Simulation summary

## NiClBr in R3m
PET-OMat-S+D3(BJ) (machine-learned potential) results
volume: 21.0 Å³ per atom

## AlScGaInO6 in R3
MACE-MPA-0 (machine-learned potential) results
elastic constant C44: 77.11 GPa
highest zone-centre vibration of the computed cell: 647.5 cm⁻¹
energy of mixing from InGaAl2O6 and InGaSc2O6 in the R3 structure: 2.708 meV/atom
Poisson's ratio (Hill average): 0.308
longitudinal speed of sound in a polycrystal: 7.353 km/s
transverse speed of sound in a polycrystal: 3.875 km/s

## NiPtCoFe in Pmm2, (110) face, 4.2 Å thin film
PBEsol results
density of states within about 0.2 eV of the Fermi level: 1.037 states/eV per atom
spin polarisation near the Fermi level: -58.88 %
largest spin moment on one atom: 2.880 μB

## ordered Cd0.2Zn0.8S in Cm, neutral zinc-site vacancy (V_Zn) (site 1 of 4), 30 atoms per supercell
r²SCAN results
remark: doubtful: the moment doesn't fit the electron count, so bands are partly filled on this k-mesh
net spin moment of the cell: 0.971 μB
largest spin moment on one atom: 0.139 μB

## ordered Mg2Si0.5Ge0.5 in P4/mmm, (101) face, 7.2 Å thin film
r²SCAN results
surface energy: 0.66 J/m²

## V2PAsS6 in Cm, nanosheet, 1 layer thick
LDA results
remark: doubtful
work function: 5.05 eV

## Ga3PAs2 in Pmn2_1, (100) face, 7.9 Å thin film
HSE06@PBE results
theoretical band gap: 1.73 eV

## GeCSi4 in P-1, (110) surface, 13.8 Å film
r²SCAN results
ionization energy: 5.02 eV

## SnCdO3 in Pnma, (001) face, 5.6 Å thin film
LAK results
theoretical smallest direct gap: 1.417 eV
measured: bulk SnCdO3 (Pnma): band gap 3.0 eV (powder)

## ordered Cd0.5Zn0.5O in P-4m2, neutral interstitial fluorine atom (F_i), 32 atoms per supercell
LDA results
theoretical gap between filled and empty levels: 0.000 eV

## ScSbSe2Te in R3m
MACE-MPA-0 (machine-learned potential) results
remark: doubtful: it includes the strain energy of another functional's geometry
formation energy: -0.78 eV per atom

## SnHfO3 in R-3
HSE06@PBE results
theoretical smallest direct gap: 4.202 eV